DFT results

crystal, space group, system, lab value, method, remark, result
Si₄C₃Ge, P4̄m2, -, -, r²SCAN, -, density of states within about 0.2 eV of the Fermi level 0.159 states/eV per atom
HgZnS2, P63mc, at 4.5 GPa, -, PBE+U, -, hole mass (harmonic mean over directions) 0.274 m_e
2H-WSe2, P63/mmc, "+1.6% biaxial strain in the (0001) plane, other dimensions held", -, GFN1-xTB (tight binding), -, "energy relative to the unstrained cell 6.036 meV/atom; mean in-plane stress, positive in tension 3.088 GPa"
tetradymite-type Sb2SeTe2, R-3m, "+2.25% biaxial strain in the (0001) plane, other dimensions held", -, MACE-MPA-0+D3(BJ) (machine-learned potential), -, lowest optical phonon at the zone centre (negative if imaginary) 50.29 cm⁻¹
SiSn, Pmma, -, -, r²SCAN, -, volume 27.0 Å³ per atom
Ni₂TlS₂, I4/mmm, -, -, PBEsol, -, density of states within about 0.2 eV of the Fermi level 0.937 states/eV per atom
Pb₂ZrTiO₆, Pmm2, -, -, PBE, -, calculated smallest direct gap 2.325 eV
TiSSe, -, sheet, -, r²SCAN, -, work function 5.58 eV
NiPS₃, C2/m, biaxially strained by -0.5% in the (001) plane, "NiPS3 (C2/m): optical gap 1.8 eV (roughly, the onset of absorption above weak d–d peaks, between 10 and 400 K, by spectroscopic ellipsometry, on a single crystal)", r²SCAN, -, calculated smallest direct gap 1.640 eV
Li₂AgP, P6₃/mmc, at 4.5 GPa, -, r²SCAN, -, volume 14.4 Å³ per atom
HfGeTi2O8, Pmm2, on the lattice of HfZrTi2O8, -, r²SCAN, -, calculated smallest direct gap 1.829 eV
cubic perovskite PbSnO3, Pm-3m, -, -, PBE+U, doubtful, hole mass (harmonic mean over directions) 1.512 m_e
Mg₇La, P4/mmm, biaxially strained by +1% in the (001) plane, -, PBEsol, -, lowest optical phonon at the zone centre (negative if imaginary) 62.33 cm⁻¹
Cu2SbI, P3m1, on the lattice of Cu2SbBr, -, PBE+D3(BJ), -, mean distance to the nearest neighbour 2.503 Å; mean distance from the I site to its first shell of neighbours 2.715 Å
MoWS₄, -, "2D slab, uniaxial strain of +1.5% in the sheet plane, transverse to the shortest primitive vector", -, PET-OMAD-S+D3(BJ) (machine-learned potential), -, "energy relative to the unstrained cell 2.358 meV/atom; uniaxial stress, positive in tension 1.788 N/m"
Fe2PCl, -, "sheet, +0.5% uniaxial strain along a shortest lattice vector", -, PBEsol, "doubtful: the cells may differ in a second way, such as a distortion that only some of them made, so their differences needn't come from the stated change", "density of states within about 0.2 eV of the Fermi level 0.709 states/eV per atom; spin polarisation near the Fermi level -4.98 %; largest spin moment on one atom 2.134 μB; energy relative to the unstrained cell -1.066 meV/atom; uniaxial stress, positive in tension -1.244 N/m"
SnGeSi₂O₈, Pm, biaxially strained by -1.5% in the (001) plane, -, r2SCAN+D3(BJ)-ATM, -, volume 9.0 Å³ per atom
MgZnSSe, R3m, -, -, PBEsol, -, bulk modulus 79 GPa
ScInN₂, R3̄m, -, -, PET-MAD-S 1.6 (machine-learned potential), -, shear modulus (Hill average) 114.2 GPa; Young's modulus (Hill average) 286.4 GPa; elastic constant C11 384.3 GPa; elastic constant C12 109.4 GPa; elastic constant C13 95.04 GPa; elastic constant C33 374.3 GPa
ZrS₂, -, "2D slab, +1.5% in-plane biaxial strain", -, PET-OMat-S+D3(BJ) (machine-learned potential), without LO-TO splitting, highest zone-center phonon 344 cm⁻¹
W₂V₂SeTe₇, Pm, -, -, optB88-vdW, -, density of states within about 0.4 eV of the Fermi level 0.514 states/eV per atom
CsAgH2, R-3m, -, -, PET-OMat-S (machine-learned potential), -, formation energy 0.32 eV per atom
MoTe₄Br, -, 2D slab, -, PBE, -, ionization energy 5.02 eV
Sc₂InGaO₆, P3̄m1, -, -, MACE-MPA-0 (machine-learned potential), -, volume 12.6 Å³ per atom
Ga₂AlAs₃, Imm2, biaxially strained by -2% in the (001) plane, -, revPBE, -, electron effective mass 0.07 electron masses
SnSiO₄, C2, uniaxial [001] strain of -1%, -, PBE, -, longest distance from Si to its first shell of neighbours 1.642 Å; mean transverse strain 0.117 %
Cs2NaNiF6, Fm-3m, -, -, r²SCAN, -, density of states within about 0.2 eV of the Fermi level 0.497 states/eV per atom; spin polarisation near the Fermi level 100 %; largest spin moment on one atom 0.967 μB
Al2TeSe, P-6m2, -, -, LDA, -, bulk modulus 30 GPa
HfSiO₄, F4̄3m, uniaxial [111] strain of -2.4%, "unstrained HfSiO4 (hafnon, zircon type, I41/amd): density 6.976 g/cm³ (from X-ray cell)", PBEsol, -, lattice constant a 8.185 Å; density 3.280 g/cm³; mean distance to the nearest neighbour 1.671 Å; shortest distance from O to its first shell of neighbours 1.622 Å; longest distance from O to its first shell of neighbours 1.625 Å; mean transverse strain 0.897 %
Ca₂La, Fd3̄m, -, -, r²SCAN, -, formation energy 0.26 eV per atom
Ta₃VO₁₀, Pm, -, -, PBEsol, -, density 6.696 g/cm³; mean distance to the nearest neighbour 1.859 Å; lattice constant a 3.879 Å; lattice constant b 3.790 Å; lattice constant c 12.72 Å; β of the conventional cell 90.23 °
HfSi₃O₈, Fmm2, at 1.5 GPa, -, PBEsol, -, lattice constant a 5.447 Å; lattice constant b 12.89 Å; lattice constant c 13.78 Å; density 2.683 g/cm³; mean distance to the nearest neighbour 1.636 Å; shortest distance from Si to its first shell of neighbours 1.607 Å